Computed values

Ni7Y2 (R-3m, rhombohedral) / r2SCAN+rVV10 / density of states within about 0.4 eV of the Fermi level: 0.849 states/eV per atom / spin polarisation near the Fermi level: -35.98 % / largest spin moment on one atom: 0.474 μB; vs experiment: ordered moment 0.06 μB (polycrystal, for Ni, 4 K, SQUID magnetisation at 50 kOe)
K4Pd2H6BrCl (Imm2) / r2SCAN / energy of mixing from K2PdH3Cl and K2PdH3Br in the Amm2 structure: 0.708 meV/atom
Ti2NiZn5 (I4/mmm), neutral Ti-on-Zn antisite (next to 4 Ni and 8 Zn), 32-atom cell / HSE06 / density of states within about 0.4 eV of the Fermi level: 0.471 states/eV per atom
Mg4Ag3Ge (R-3m) / r2SCAN / lattice constant a: 4.670 Å / lattice constant c: 23.18 Å / density: 5.616 g/cm³ / mean distance to the nearest neighbour: 2.833 Å / shortest distance between two atoms: 2.797 Å
MgCo4Ge6 (I-42m), (001) surface, 12.9 Å film / PBEsol / surface energy: 1.6 J/m2
CsHSe (R3m, rhombohedral) / sX-LDA / computed widest gap near the Fermi level: 3.256 eV / computed gap between filled and empty levels: 3.256 eV
In4S2Se3Te, Te_S^{0} defect (site 1 of 2) in a sheet, pure-element reservoirs, 20-atom supercell / r2SCAN+SOC (remark: doubtful: it includes the strain energy of another functional's geometry) / formation energy: 0.8 eV
Cu2GaAlO4 (P-3m1), Sn substituting for Ga, 1 in 4 / vdW-DF / substitution energy: 2.9 eV
CrMg2S8Y3 (R-3m, rhombohedral), V_S^{0} defect (next to 1 Mg and 3 Y), pure-element reservoirs, 28-atom supercell / r2SCAN / formation energy: 4.7 eV
Cu5Pd2 (C2/m, monoclinic) / r2SCAN / density of states within about 0.4 eV of the Fermi level: 0.295 states/eV per atom
BiF6Rb3 (R3, rhombohedral) / HSE06 / computed widest gap near the Fermi level: 6.256 eV / computed gap between filled and empty levels: 6.256 eV
Ga2AlN3 (C2221), (110) surface, 12.7 Å film / r2SCAN+D3(BJ)-ATM+SOC / ionization energy: 5.9 eV